{"compound": "cubic PrPd3S4", "space_group": "Pm-3n, No. 223", "method": "r2SCAN meta-GGA", "average volume per atom [Å³ per atom]": 19}
{"compound": "Nb14S5", "space_group": "Pnma", "method": "r²SCAN+rVV10", "average volume per atom [Å³ per atom]": 16, "experiment": "volume = 16.24 Å³/atom (diffraction)"}
{"compound": "U8AlSb8Te7", "space_group": "I4mm", "method": "r²SCAN+rVV10", "average volume per atom [Å³ per atom]": 29}
{"compound": "monoclinic ZrNi15Sb4", "space_group": "P2/c, No. 13", "method": "r2SCAN meta-GGA", "average volume per atom [Å³ per atom]": 13}
{"compound": "tetragonal dysprosium disulfide", "space_group": "P4/nmm, No. 129", "method": "r2SCAN meta-GGA", "average volume per atom [Å³ per atom]": 20}
{"compound": "orthorhombic Cs2BeTe2", "space_group": "Ibam, No. 72", "method": "r²SCAN+rVV10", "average volume per atom [Å³ per atom]": 39}
{"compound": "tetragonal La4Pd3GeSb8", "space_group": "P-42m, No. 111", "system": "non-spin-polarized", "method": "r²SCAN+rVV10", "average volume per atom [Å³ per atom]": 25}
{"compound": "tetragonal PdCu5Ga2", "space_group": "P-4m2, No. 115", "method": "r2SCAN meta-GGA", "average volume per atom [Å³ per atom]": 13}
{"compound": "triclinic Ba16WTe7O40", "space_group": "P-1, No. 2", "method": "r²SCANh", "average volume per atom [Å³ per atom]": 16}
{"compound": "orthorhombic Tb6Ni2Ga", "space_group": "Immm, No. 71", "method": "r2SCAN meta-GGA", "average volume per atom [Å³ per atom]": 25}
{"compound": "Pt6Si5", "space_group": "P21/m", "method": "r²SCAN+rVV10", "average volume per atom [Å³ per atom]": 15}
{"compound": "trigonal LaRhI", "space_group": "P-3m1, No. 164", "method": "r²SCAN+rVV10", "average volume per atom [Å³ per atom]": 31}
{"compound": "orthorhombic CaYMg6", "space_group": "Amm2, No. 38", "method": "r2SCAN meta-GGA", "average volume per atom [Å³ per atom]": 26}
{"compound": "ScZrPb", "space_group": "P4/nmm", "method": "r2SCAN meta-GGA", "average volume per atom [Å³ per atom]": 24}
{"compound": "trigonal Ta2V3Ru", "space_group": "P-3m1, No. 164", "method": "r²SCAN+rVV10", "average volume per atom [Å³ per atom]": 15}
{"compound": "tetragonal Sr8Pd23MoO32", "space_group": "I-4m2, No. 119", "method": "r2SCAN meta-GGA", "average volume per atom [Å³ per atom]": 13}
{"compound": "orthorhombic U3Co2Ni4", "space_group": "Cmcm, No. 63", "method": "r2SCAN meta-GGA", "average volume per atom [Å³ per atom]": 14}
{"compound": "cubic Zr3In", "space_group": "Pm-3m, No. 221", "method": "r2SCAN meta-GGA", "average volume per atom [Å³ per atom]": 22, "experiment": "volume = 22.18 Å³/atom (diffraction)"}
{"compound": "monoclinic Ac5Pt2O12", "space_group": "C2/m, No. 12", "method": "r2SCAN meta-GGA", "average volume per atom [Å³ per atom]": 17}
{"compound": "cubic Cd3ZnTe4", "space_group": "P-43m, No. 215", "method": "HSE06+D3", "average volume per atom [Å³ per atom]": 32}
{"compound": "monoclinic Li3BaGe2", "space_group": "C2/m, No. 12", "method": "r2SCAN meta-GGA", "average volume per atom [Å³ per atom]": 21}
{"compound": "orthorhombic Gd3YV4O16", "space_group": "C222, No. 21", "method": "r²SCAN+U", "average volume per atom [Å³ per atom]": 14}
{"compound": "TbAs3S6", "space_group": "P21/m", "method": "r²SCAN+rVV10", "average volume per atom [Å³ per atom]": 22}
{"compound": "Ag2ZnSiSe3S", "space_group": "Cm", "method": "HSE06+D3", "average volume per atom [Å³ per atom]": 22}
{"compound": "CuSbAs2", "space_group": "I-42d", "method": "HSE06+D3", "average volume per atom [Å³ per atom]": 23}
{"compound": "rhombohedral Ru2Pt3", "space_group": "R-3m, No. 166", "method": "r2SCAN meta-GGA", "average volume per atom [Å³ per atom]": 15}
{"compound": "Cu24RhTi3Mo4Se32", "space_group": "I-42m", "method": "r2SCAN meta-GGA", "average volume per atom [Å³ per atom]": 22}
{"compound": "orthorhombic Rb2AgTaS4", "space_group": "Fddd, No. 70", "method": "r²SCAN+rVV10", "average volume per atom [Å³ per atom]": 29, "experiment": "volume = 29.64 Å³/atom (diffraction)"}
{"compound": "monoclinic KCuTiTe3", "space_group": "P21/m, No. 11", "method": "r²SCAN+rVV10", "average volume per atom [Å³ per atom]": 28}
{"compound": "scheelite-type strontium chromate", "method": "r2SCAN meta-GGA", "average volume per atom [Å³ per atom]": 14, "experiment": "SrCrO4 (P21/c): volume = 14.26 Å³/atom (diffraction)"}
{"compound": "monoclinic BiIn7Ga24O48", "space_group": "Cm, No. 8", "method": "B3LYP", "average volume per atom [Å³ per atom]": 12}
{"compound": "V15SbP64", "space_group": "C2", "method": "r2SCAN meta-GGA", "average volume per atom [Å³ per atom]": 17}